At the revPBE level, BaNd₂Ti₃O₁₀ in P2₁/m shows an optical permittivity ε_opt of 5.30.
According to RPBE, green phase BaSm₂CuO₅ has an optical permittivity ε_opt of 6.30.
At the revPBE+D3 level, tetragonal BaO₂ in I4/mmm shows an optical permittivity ε_opt of 3.52.
At the r²SCAN+U+rVV10 with independent particles and HSE06's gap level, orthorhombic CuGeO₃ (cell and atomic positions from r²SCAN+U+rVV10) shows an optical permittivity ε_opt of 3.56. Experimentally, it has an electronic permittivity of 3.5 (along x, axis labelled x in source).
At the B3LYP level, PrScO₃ in Pnma shows an optical permittivity ε_opt of 4.26.
At the DFT (r2SCAN) level, chalcopyrite-type ZnGeP₂ shows an optical permittivity ε_opt of 10.6. In experiments on it, the electronic permittivity is 10.07 (chalcopyrite).
According to revPBE, Sr2YTaO6 in P21/c has an optical permittivity ε_opt of 4.32.
According to DFT-PBE, CdGeP₂ chalcopyrite has an optical permittivity ε_opt of 13.0. As measured, it has an electronic permittivity of 9.85 (chalcopyrite).
According to PBE0, orthorhombic GeS has an optical permittivity ε_opt of 8.82. In experiments on it, the electronic permittivity is 14.8 (along c).
At the PBE0 level, spinel MnFe₂O₄ shows an optical permittivity ε_opt of 5.24.
At the BLYP level, wurtzite CdSe in P6₃mc shows an optical permittivity ε_opt of 8.66. In experiments on it, the electronic permittivity is 6.1 (wurtzite, directional average).
According to DFT-PBEsol, cubic spinel CdCr₂O₄ has an optical permittivity ε_opt of 6.47. As measured, CdCr2O4 (Fd-3m) has an electronic permittivity of 4.6 (cubic spinel, single crystal, infrared reflectivity fit).